First-principles data

the NiCo2Si6(100) surface [Immm] (film 3.8 angstroms in thickness) was studied in GGA-PBEsol, where its vacuum work function equals 4.59 eV.
Within DFT-LDA, the (001) surface of rock-salt ZrN [Fm-3m] (13.7 Å film) is found to have a D(E) averaged from about 0.2 eV below to about 0.2 eV above EF of 0.296 states/eV per atom.
cubic dititanium carbide was studied in SevenNet-0 (machine-learned potential), where its heat of formation equals -0.72 eV atom⁻¹.
Experimentally, Co2Si (Pnma) has a volume of 10.89 Å³/atom (diffraction). Co2Si [Pnma] was studied in GGA-PBEsol, where its atomic volume equals 10.2 Å^3/atom.
Within PW91, a neutral Si-on-Ni antisite in CoNi3Si8 [Pm-3m] (24-atom cell, from the pure elements) (remark: doubtful: it includes the strain energy of another functional's geometry) is found to have an E_f of 3.21 eV.
Within optB86b-vdW, Sr2ZrSnO6 [C2/m] is found to have a me* of 0.51 m_e.
Within SevenNet-l3i5 (machine-learned potential), In3Ga2As5 [Imm2] is found to have an atomic volume of 27.2 Å^3/atom.
Zn5CdS3Se3 [P3m1] was studied in GGA-PBEsol (remark: doubtful), where its average electronic part of the relative permittivity equals 6.958 and its mean long-wavelength refractive index equals 2.638.
the tin monosulfide(110) surface [Pnma] (film 3.8 angstroms in thickness) was studied in PET-OMAD-S (machine-learned potential), where its surface energy σ equals 0.31 J/m2.
the PdCo3(100) surface [Imm2] (film 5.1 angstroms in thickness) was studied in GGA-PBE (remark: doubtful: it includes the strain energy of another functional's geometry), where its surface energy σ equals 2.32 J/m2.
Within GGA-PBEsol, the PtTiSi2(100) surface [Pmn21] (film 4.0 angstroms in thickness) is found to have a surface energy σ of 1.37 J/m2.
Within HSE03, YScGaAlN4 [P2/m] (remark: doubtful: it includes the strain energy of another functional's geometry) is found to have a ΔE_mix vs. P2/m YSc2AlN4 and P2/m YGa2AlN4 of 54.14 meV/atom.
L10 CoPt [P4/mmm] was studied in GGA-PBE (remark: doubtful: it includes the strain energy of another functional's geometry), where its heat of formation equals -0.07 eV atom⁻¹.
Within GGA-PBE, Si4GeC3 [P-43m] is found to have an atomic volume of 12.9 Å^3/atom.
ZrSiC2 [R3m] was studied in PET-OMAD-S (machine-learned potential), where its atomic volume equals 13.2 Å^3/atom.
the zincblende aluminum arsenide(110) surface (film 10.1 angstroms in thickness) was studied in PBE+D3(BJ), where its surface energy σ equals 0.96 J/m2.
Within vdW-DF-cx, the (001) surface of ZrTa2C3 [Immm] (19.3 Å film) is found to have a vacuum work function of 4.13 eV.
the layered MoLiO2(11-20) surface [R-3m] (film 6.9 angstroms in thickness) was studied in PET-MAD-S 1.6 (machine-learned potential), where its surface energy σ equals 1.68 J/m2.
A two-dimensional crystal of 1T-platinum diselenide [P-3m1] (number of layers: 2) was studied in DFT-LDA, where its electron affinity equals 4.89 eV.
Within GGA-PBE, the Ga2SbBi(110) surface [I-42d] (film 6.7 angstroms in thickness) is found to have a surface energy σ of 0.40 J/m2.
Within r2SCAN meta-GGA, the (11-20) surface of InGaP2 [P3m1] (4.0 Å film) is found to have a ⟨dNN⟩ of 2.338 Å, a distance between the top and bottom atomic planes of the slab of 2.600 Å and a shortest interatomic distance of 2.286 Å.
Within GGA-PBEsol, neutral As on the Sb site (site 2 of 2) in Ga4PAsSb2 [P3m1] (simulation box of 32 atoms) is found to have a mean outward NN displacement Δr around the defect of -0.122 Å and a largest atomic shift in the host crystal of 0.190 Å.
Within TPSS, TiZr2HfN4 [P4/mmm] is found to have a D(E) averaged from about 0.4 eV below to about 0.4 eV above EF of 0.391 states/eV per atom.
Within GGA-PBEsol, AlGa2PSb2 [P3m1] is found to have a D(E) averaged from about 0.4 eV below to about 0.4 eV above EF of 0.055 states/eV per atom.
AgAuNa6O4 [Cmmm] was studied in HSEsol, where its calculated E_gap equals 3.00 eV.
A neutral H interstitial in Mg3CdF8 [Pmmm] (36-atom cell) was studied in HSE03, where its calculated maximum gap around the Fermi energy equals 5.838 eV and its calculated gap between the highest occupied and lowest unoccupied levels equals 0.000 eV.
A neutral Se-on-Ge antisite in rhombohedral GeSe [R3m] (32-atom cell) was studied in GGA-PBE, where its calculated gap between the highest occupied and lowest unoccupied levels equals 0.000 eV.
the Ga2PBi(11-20) surface [R3m] (film 8.4 angstroms in thickness) was studied in GGA-PBE, where its valence band maximum below the vacuum level equals 4.47 eV.
Within GGA-PBEsol, Ti incorporated on the Nb sublattice in lithium niobite (LiNbO2) (doped at 1 in 8, biaxially strained by +1% in the (0001) plane) (remark: doubtful) is found to have a net spin magnetisation per cell of 0.116 μB and a max. atomic spin moment ms of 0.062 μB.
cubic perovskite BaMoO3 [Pm-3m] was studied in GGA-PBEsol, where its D(E) averaged from about 0.4 eV below to about 0.4 eV above EF equals 0.395 states/eV per atom.
In the lab, the (111) surface of Mo (Im-3m) shows a work function of 4.3 eV (single crystal, (111) face, thermionic emission). the body-centered cubic molybdenum(111) surface (film 5.4 angstroms in thickness) was studied in r2SCAN meta-GGA, where its vacuum work function equals 4.00 eV.
Within GGA-PBEsol, Al substituting for Sn in ScSnSe2I [I-4m2] (1 in 5) is found to have a calculated maximum gap around the Fermi energy of 0.601 eV and a calculated gap between the highest occupied and lowest unoccupied levels of 0.000 eV.